First-principles data

According to DFT-PBEsol, ordered Al$_{0.625}$Ga$_{0.375}$Sb$_{0.5}$As$_{0.5}$ (Cm) has a Hill-averaged shear modulus G$_{H}$ of 30.06 GPa, a Hill-averaged Young's modulus of 76.37 GPa, a polycrystalline Poisson's ratio ν (Hill average) of 0.271, an empirically predicted hardness H$_{V}$ of 4.539 GPa, a v$_{L}$ (polycrystal) of 4.628 km/s and a transverse elastic wave velocity in the polycrystal of 2.596 km/s.
According to MACE-MPA-0 (machine-learned potential), barium hafnium sulfide (BaHfS$_{3}$) (R-3) has a Hill-averaged shear modulus G$_{H}$ of 19.04 GPa, a Hill-averaged Young's modulus of 50.53 GPa, a c$_{11}$ of 92.64 GPa, a c$_{12}$ of 51.88 GPa, a c$_{13}$ of 25.37 GPa and a c$_{33}$ of 64.62 GPa.
At the MACE-MPA-0 (machine-learned potential) level, the Ta-Cu compound TaCu$_{2}$ (Fd-3m) shows a Hill-averaged shear modulus G$_{H}$ of 63.22 GPa, a Hill-averaged Young's modulus of 168.1 GPa, a c$_{11}$ of 244.5 GPa, a c$_{12}$ of 123.8 GPa, a c$_{44}$ of 65.21 GPa and a polycrystalline Poisson's ratio ν (Hill average) of 0.329.
At the r2SCAN+D3(BJ) level, cadmium selenide (CdSe) (P6$_{3}$/mmc) (relaxed from the NiAs structure type) shows a Hill-averaged shear modulus G$_{H}$ of 15.85 GPa, a Hill-averaged Young's modulus of 44.34 GPa, a c$_{11}$ of 99.74 GPa, a c$_{12}$ of 61.74 GPa and a c$_{13}$ of 52.91 GPa. In the lab, CdSe (P63mc) shows a shear modulus of 15.29 GPa (polycrystal, 295 K, from pulse-echo speeds of sound) and a Young's modulus of 42 GPa.
According to SevenNet-0 (machine-learned potential), Y3Ni2MnAl3 (P-62m) has a Hill-averaged shear modulus G$_{H}$ of 21.97 GPa, a Hill-averaged Young's modulus of 60.20 GPa, a c$_{11}$ of 98.44 GPa, a c$_{12}$ of 57.20 GPa, a c$_{13}$ of 72.62 GPa and a c$_{33}$ of 96.06 GPa.
According to PET-OMat-S (machine-learned potential), MoPt3Co2 (P-6m2) has a Hill-averaged shear modulus G$_{H}$ of 78.27 GPa, a Hill-averaged Young's modulus of 209.5 GPa, a c$_{11}$ of 310.3 GPa, a c$_{12}$ of 185.4 GPa, a c$_{13}$ of 147.5 GPa and a c$_{33}$ of 366.5 GPa.
According to MACE-MPA-0+D3(BJ) (machine-learned potential), C$_{8}$H$_{10}$Se$_{4}$ (P2$_{1}$) has a Hill-averaged shear modulus G$_{H}$ of 2.68 GPa, a Hill-averaged Young's modulus of 7.23 GPa and a polycrystalline Poisson's ratio ν (Hill average) of 0.351.
According to PET-OMat-S (machine-learned potential), the Ru-Ni-Al compound Ru$_{2}$NiAl (Fm-3m) has a Hill-averaged shear modulus G$_{H}$ of 82.71 GPa, a Hill-averaged Young's modulus of 219.2 GPa, a c$_{11}$ of 246.5 GPa, a c$_{12}$ of 189.9 GPa, a c$_{44}$ of 163.2 GPa and a polycrystalline Poisson's ratio ν (Hill average) of 0.325.
At the MACE-MPA-0 (machine-learned potential) level, the W-Rh-Ni compound W$_{2}$RhNi$_{8}$ (C2/m) shows a Hill-averaged shear modulus G$_{H}$ of 97.59 GPa, a Hill-averaged Young's modulus of 256.1 GPa, a polycrystalline Poisson's ratio ν (Hill average) of 0.312, a v$_{L}$ (polycrystal) of 5.512 km/s, a transverse elastic wave velocity in the polycrystal of 2.880 km/s and a θ$_{D}$ from the mean sound velocity of 418.3 K.
At the SevenNet-l3i5 (machine-learned potential) level, the Ti-Fe compound Ti$_{5}$Fe (C2/m) shows a Hill-averaged shear modulus G$_{H}$ of 20.94 GPa, a Hill-averaged Young's modulus of 59.30 GPa, a polycrystalline Poisson's ratio ν (Hill average) of 0.416, a v$_{L}$ (polycrystal) of 5.311 km/s, a transverse elastic wave velocity in the polycrystal of 2.011 km/s and a θ$_{D}$ from the mean sound velocity of 270.8 K.
According to MACE-MPA-0 (machine-learned potential), the Ta-Mo-Os compound Ta$_{2}$MoOs (Fm-3m) (fixed Ta$_{2}$MoFe cell) has a Hill-averaged shear modulus G$_{H}$ of 166.7 GPa, a Hill-averaged Young's modulus of 443.2 GPa, a c$_{11}$ of 708.2 GPa, a c$_{12}$ of 294.9 GPa, a c$_{44}$ of 144.4 GPa and a polycrystalline Poisson's ratio ν (Hill average) of 0.329.
According to PET-OMat-S (machine-learned potential), the Ta-W compound Ta$_{5}$W$_{4}$ (I4/mmm) has a Hill-averaged shear modulus G$_{H}$ of 68.32 GPa, a Hill-averaged Young's modulus of 186.2 GPa, a c$_{11}$ of 319.0 GPa, a c$_{12}$ of 178.3 GPa, a c$_{13}$ of 177.0 GPa and a c$_{33}$ of 334.2 GPa.
At the N12 level, NaCl-type strontia shows a Hill-averaged shear modulus G$_{H}$ of 59.29 GPa, a Hill-averaged Young's modulus of 146.5 GPa, a c$_{11}$ of 176.7 GPa, a c$_{44}$ of 56.72 GPa and a transverse elastic wave velocity in the polycrystal of 3.407 km/s. When SrO (Fm-3m) is measured, the shear modulus is 58.7 GPa, the Young's modulus is 143 GPa (cubic, polycrystal, 293 K, isotropic average from single-crystal data), the C11 is 160.1 GPa (rock salt, single crystal), the C44 is 56 GPa (NaCl type, single crystal, 298 K, adiabatic) and the transverse speed of sound is 3.49 km/s (240 K, Hill average of single-crystal elastic constants).
According to PET-OMat-S (machine-learned potential), the Nb-Mo compound Nb$_{11}$Mo (Cmmm) has a Hill-averaged shear modulus G$_{H}$ of 13.93 GPa, a Hill-averaged Young's modulus of 40.70 GPa, a polycrystalline Poisson's ratio ν (Hill average) of 0.461, a v$_{L}$ (polycrystal) of 4.760 km/s, a transverse elastic wave velocity in the polycrystal of 1.275 km/s and a θ$_{D}$ from the mean sound velocity of 165.1 K.
According to SevenNet-0 (machine-learned potential), Hf5BSn3 (P63/mcm) has a Hill-averaged shear modulus G$_{H}$ of 45.35 GPa, a Hill-averaged Young's modulus of 120.5 GPa, a c$_{11}$ of 186.4 GPa, a c$_{12}$ of 95.47 GPa, a c$_{13}$ of 81.16 GPa and a c$_{33}$ of 166.2 GPa.
According to DFT-PBEsol, ordered Cd$_{0.2}$Hg$_{0.4}$Zn$_{0.4}$Se (R3m) has a Hill-averaged shear modulus G$_{H}$ of 17.82 GPa, a Hill-averaged Young's modulus of 48.24 GPa, a c$_{11}$ of 76.42 GPa, a c$_{12}$ of 42.91 GPa, a c$_{13}$ of 39.53 GPa and a c$_{33}$ of 100.5 GPa.
At the MACE-MPA-0 (machine-learned potential) level, MnCo2Pb (Fm-3m) shows a Hill-averaged shear modulus G$_{H}$ of 62.05 GPa, a Hill-averaged Young's modulus of 164.2 GPa, a c$_{11}$ of 201.7 GPa, a c$_{12}$ of 130.9 GPa, a c$_{44}$ of 90.32 GPa and a polycrystalline Poisson's ratio ν (Hill average) of 0.323.
According to DFT (LDA), CaIn3 (Pm-3m) has a Hill-averaged shear modulus G$_{H}$ of 27.27 GPa, a Hill-averaged Young's modulus of 69.48 GPa, a c$_{11}$ of 80.40 GPa, a c$_{12}$ of 36.71 GPa, a c$_{44}$ of 31.62 GPa and a polycrystalline Poisson's ratio ν (Hill average) of 0.274.
At the EAM (force field) level, the Co-Pt-Ni compound Co$_{2}$PtNi$_{4}$ (Imm2) shows a Hill-averaged shear modulus G$_{H}$ of 67.93 GPa, a Hill-averaged Young's modulus of 181.6 GPa, a polycrystalline Poisson's ratio ν (Hill average) of 0.337, a v$_{L}$ (polycrystal) of 4.918 km/s, a transverse elastic wave velocity in the polycrystal of 2.439 km/s and a θ$_{D}$ from the mean sound velocity of 362.3 K.
According to MACE-MPA-0 (machine-learned potential), PtPdSi2 (P21/m) has a Hill-averaged shear modulus G$_{H}$ of 65.70 GPa, a Hill-averaged Young's modulus of 173.9 GPa, a polycrystalline Poisson's ratio ν (Hill average) of 0.323, a v$_{L}$ (polycrystal) of 5.037 km/s, a transverse elastic wave velocity in the polycrystal of 2.574 km/s and a θ$_{D}$ from the mean sound velocity of 348.3 K.
At the EAM (force field) level, MoPtAu (Cmmm) (on the lattice of MoPdPt) shows a Hill-averaged shear modulus G$_{H}$ of 40.91 GPa, a Hill-averaged Young's modulus of 115.5 GPa, a polycrystalline Poisson's ratio ν (Hill average) of 0.412, a v$_{L}$ (polycrystal) of 3.950 km/s, a transverse elastic wave velocity in the polycrystal of 1.527 km/s and a θ$_{D}$ from the mean sound velocity of 207.2 K.
According to BEEF-vdW, SnSe2 (Pbca) (remark: doubtful) has a Hill-averaged shear modulus G$_{H}$ of 7.40 GPa, a Hill-averaged Young's modulus of 20.69 GPa, a c$_{11}$ of 49.53 GPa, a c$_{12}$ of 26.09 GPa, a c$_{44}$ of 5.39 GPa and a polycrystalline Poisson's ratio ν (Hill average) of 0.398.
According to PET-OMat-S (machine-learned potential), the Sc-Co-Al compound Sc$_{2}$Co$_{3}$Al (P6$_{3}$/mmc) (fixed Sc$_{2}$Co$_{3}$In cell) (remark: doubtful: it relaxed to a cell whose proportions differ from the given one's by over 8%) has a Hill-averaged shear modulus G$_{H}$ of 34.04 GPa, a Hill-averaged Young's modulus of 89.87 GPa, a c$_{11}$ of 150.6 GPa, a c$_{12}$ of 67.94 GPa, a c$_{13}$ of 49.10 GPa and a c$_{33}$ of 123.8 GPa.
According to PET-OMAD-S (machine-learned potential), Ga$_{6}$AsBi$_{5}$ (R3) has a Hill-averaged shear modulus G$_{H}$ of 19.98 GPa, a Hill-averaged Young's modulus of 51.76 GPa, a c$_{11}$ of 70.51 GPa, a c$_{12}$ of 32.28 GPa, a c$_{13}$ of 22.10 GPa and a c$_{33}$ of 84.88 GPa.
According to PET-OMat-S (machine-learned potential), LiScSe$_{2}$ (lithium scandium selenide) (P3m1) has a Hill-averaged shear modulus G$_{H}$ of 10.62 GPa, a Hill-averaged Young's modulus of 29.38 GPa, a c$_{11}$ of 85.96 GPa, a c$_{12}$ of 25.13 GPa, a c$_{13}$ of 22.49 GPa and a c$_{33}$ of 69.63 GPa.
According to MACE-MPA-0 (machine-learned potential), CuAg4Zn4 (I4/mmm) has a Hill-averaged shear modulus G$_{H}$ of 26.19 GPa, a Hill-averaged Young's modulus of 71.30 GPa, a c$_{11}$ of 120.2 GPa, a c$_{12}$ of 53.12 GPa, a c$_{13}$ of 79.41 GPa and a c$_{33}$ of 108.0 GPa.
According to MACE-MPA-0 (machine-learned potential), LiIrPb$_{2}$O$_{6}$ (lithium iridium lead oxide) (R3) (remark: doubtful: it relaxed to a cell whose proportions differ from the given one's by over 8%) has a Hill-averaged shear modulus G$_{H}$ of 26.07 GPa, a Hill-averaged Young's modulus of 65.26 GPa, a c$_{11}$ of 129.7 GPa, a c$_{12}$ of 61.23 GPa, a c$_{13}$ of 21.81 GPa and a c$_{33}$ of 33.31 GPa.
According to PET-OMat-S (machine-learned potential), La$_{2}$Cu$_{2}$S$_{5}$ (lanthanum copper sulfide) (P4$_{2}$/m) has a Hill-averaged shear modulus G$_{H}$ of 21.36 GPa, a Hill-averaged Young's modulus of 57.78 GPa, a c$_{11}$ of 94.22 GPa, a c$_{12}$ of 54.42 GPa, a c$_{13}$ of 39.36 GPa and a c$_{33}$ of 135.9 GPa.
According to SevenNet-l3i5 (machine-learned potential), Y$_{5}$P (yttrium phosphide) (R-3m) has a Hill-averaged shear modulus G$_{H}$ of 17.82 GPa, a Hill-averaged Young's modulus of 47.01 GPa, a c$_{11}$ of 67.78 GPa, a c$_{12}$ of 34.50 GPa, a c$_{13}$ of 30.03 GPa and a c$_{33}$ of 64.82 GPa.
At the DFT-PBEsol level, CaLaCuSSe2 (Cmcm) shows a Hill-averaged shear modulus G$_{H}$ of 26.29 GPa, a Hill-averaged Young's modulus of 68.09 GPa, a polycrystalline Poisson's ratio ν (Hill average) of 0.295, a v$_{L}$ (polycrystal) of 4.165 km/s and a transverse elastic wave velocity in the polycrystal of 2.246 km/s.
According to MACE-MPA-0 (machine-learned potential), LaIr2Zn2 (I4/mmm) has a Hill-averaged shear modulus G$_{H}$ of 18.89 GPa, a Hill-averaged Young's modulus of 53.37 GPa, a c$_{11}$ of 147.7 GPa, a c$_{12}$ of 53.66 GPa, a c$_{13}$ of 97.09 GPa and a c$_{33}$ of 140.0 GPa.
At the PET-OMat-S (machine-learned potential) level, the Ti-Ta-Cu-Pt compound TiTaCu$_{5}$Pt (Pmm2) shows a Hill-averaged shear modulus G$_{H}$ of 52.62 GPa, a Hill-averaged Young's modulus of 141.7 GPa, a polycrystalline Poisson's ratio ν (Hill average) of 0.346, a v$_{L}$ (polycrystal) of 4.494 km/s, a transverse elastic wave velocity in the polycrystal of 2.179 km/s and a θ$_{D}$ from the mean sound velocity of 303.3 K.